First-principles data

Cd1 Rb1 Sb1 [P6₃/mmc], on the lattice of CsCdSb | HSE06 | average nearest-neighbor distance ⟨d_NN⟩ 3.248 Å | ⟨d_NN⟩ (Rb site, 12-fold coordination) 4.114 Å
Au1 Br1 Cs2 [Fm-3m] | PBEsol+SOC | electron band mass 0.39 m₀
AgRhS2 [R-3m] | SevenNet-l3i5 (machine-learned potential) (remark: without LO-TO splitting) | highest Γ-point phonon frequency 372 cm-1
K2NaLiSSe [Pmm2], +1% biaxial strain in the (100) plane, other dimensions held | GGA-PBEsol | wavenumber of the lowest-lying optical phonon at the Brillouin zone centre (negative if imaginary) 75.01 cm-1 | average high-frequency dielectric constant 3.827 | orientationally averaged refractive index in the long-wavelength limit 1.956
B3 N2 P1 [I-4m2] | rSCAN | E_f -0.60 eV/atom
Cd4 S1 Te3 [R3m] | optPBE-vdW | E_f -0.48 eV/atom
Al1 H2 Na1 [Cmcm] | GW (G₀W₀@HSE06) | theoretical E_gap 1.99 eV
Au1 Br2 Cs3 [I4/mmm] | PET-MAD-S 1.6+D3(BJ) (machine-learned potential) | Voigt–Reuss–Hill shear modulus 5.95 GPa | modulus of elasticity (Hill average) 15.24 GPa | c11 19.38 GPa | c12 13.37 GPa | c13 1.83 GPa | c33 31.45 GPa
O8 Pt1 S1 Se1 [Cm], +1.6% biaxial strain in the (010) plane | MGGAC | theoretical E_g^dir 2.802 eV
Sb1 Sc2 Se1 [R3m] | PET-MAD-S 1.6 (machine-learned potential) | compression modulus 73 GPa
Li1 Sb1 Sr1 [P-6m2], on the lattice of SrLiBi | HSE06 | theoretical E_g^dir 1.468 eV
Cs2Bi2O5 [P1], -0.75% uniaxial strain along [100] | HSE06 | theoretical E_gap 2.40 eV
Al5 Rh4 Ru1 [P4/m] | GGA-PBEsol | compression modulus 215 GPa
Al1 In1 N2 [P3m1], -1.6% uniaxial strain along [1-100] | r²SCAN | atomic volume 12.8 Å^3/atom
K3 Rb1 S2 [P-4m2], at 0.5 GPa | HSE06 (remark: without LO-TO splitting) | highest Γ-point phonon frequency 191 cm-1
Ca3 Eu1 Zn2 [P4mm] | PBEsol+U | electronic density of states near the Fermi level (within about 0.2 eV) 0.746 states/eV per atom | DOS spin polarization near E_F 0.55 % | largest on-site spin moment 6.783 μB
Ba1 Ca1 Sb2 Zn1 [Cmc2₁], on the lattice of BaCaZnBi2 | r²SCAN | theoretical E_gap 0.42 eV
GaAl3P3As [Pm] | PET-OMAD-S (machine-learned potential) | Debye temperature Θ_D from the average sound velocity 432.2 K
wurtzite CdS | GGA-PBEsol (remark: without LO-TO splitting) | highest Γ-point phonon frequency 295 cm-1 [measured: CdS (F-43m): highest zone-centre phonon = 246 cm⁻¹ (film, 4.1 nm, 100 K, in situ resonant Raman)]
Hf1 La2 O7 Zr1 [Cm] | r2SCAN+D3(BJ)-ATM | atomic volume 18.0 Å^3/atom
Mo2 Si6 W1 [C222] | PET-MAD-S 1.6 (machine-learned potential) | E_f -0.36 eV/atom
O8 Sn1 Zn6 [Fm-3m] | r²SCAN | electron band mass 0.23 m₀
Ba1 Pd2 Zn1 [R-3m] | r²SCAN | intrinsic resistivity at 300 K 12.6 micro-ohm cm
S1 Sc4 [R-3m], at 1 GPa | r²SCAN (remark: without LO-TO splitting) | highest Γ-point phonon frequency 348 cm-1